Task: estimate the MACE-MPA-0 (machine-learned potential) result for Ni2Cu in I4/mmm, #139 (-1% isotropic strain within the (001) plane).
Answer: average volume per atom 11.2 Å³ per atom

Q: What does PBE+D3(BJ) give for NbMoSe2Te2 in P-6m2, #187 (pressure: 4.5 GPa)?
A: The average volume per atom is 20.7 Å³ per atom.

As measured, NaNbO3 (Pbcm) has a volume of 11.89 Å³/atom (diffraction).
Q: What does PET-OMat-S (machine-learned potential) give for NaNbO3 in R3m?
A: The average volume per atom is 13.1 Å³ per atom.

Q: What does MACE-MPA-0 (machine-learned potential) give for NaBiSeTe in P3m1, #156 (remark: doubtful: it relaxed to a cell whose proportions differ from the given one's by over 8%)?
A: The average volume per atom is 38.3 Å³ per atom.

Task: estimate the MEAM (force field) result for B2 LiMg (pressure: 1.5 GPa).
Answer: average volume per atom 18.5 Å³ per atom

Q: What does SevenNet-l3i5 (machine-learned potential) give for Pb2In2O5 in Ima2, #46?
A: The average volume per atom is 16.8 Å³ per atom.

Task: estimate the MACE-MPA-0 (machine-learned potential) result for Ti2ZrMoC4 in C2/m.
Answer: average volume per atom 11.0 Å³ per atom

Q: What does GFN1-xTB (tight binding) give for Ni8GeSi7 in Pm, #6 (remark: doubtful: it relaxed to a cell whose proportions differ from the given one's by over 8%)?
A: The average volume per atom is 13.9 Å³ per atom.

When CdTe (F-43m) is measured, the volume is 34.01 Å³/atom (diffraction).
Task: estimate the DFT (LDA) result for rock-salt CdTe in Fm-3m, #225.
Answer: average volume per atom 26.6 Å³ per atom

In the lab, InI (Cmcm) shows a volume of 37.35 Å³/atom (diffraction).
Task: estimate the DFT-PBE result for InI in Pm-3m, #221.
Answer: average volume per atom 37.8 Å³ per atom

In experiments on Pd (Fm-3m), the volume is 14.75 Å³/atom (diffraction).
Task: estimate the rVV10 result for Pd.
Answer: average volume per atom 15.8 Å³ per atom

Q: What does Stillinger-Weber (force field) give for Cd6S3Se2Te in P31m, #157?
A: The average volume per atom is 27.2 Å³ per atom.

Experimentally, CrPO4 (Imma) has a volume of 11.74 Å³/atom (diffraction).
Q: What does PET-OMat-S+D3(BJ) (machine-learned potential) give for β-CrPO4 in Cmcm (remark: not the ground state)?
A: The average volume per atom is 10.6 Å³ per atom.

Task: estimate the CHGNet 0.3.0 (machine-learned potential) result for HfZr3O8 in I-42m.
Answer: average volume per atom 11.6 Å³ per atom

Q: What does DFT (LDA) give for HfSi2N4 in Pm, #6?
A: The average volume per atom is 11.8 Å³ per atom.

Task: estimate the DFT-PBE result for SnC3O8 in C2, #5.
Answer: average volume per atom 9.9 Å³ per atom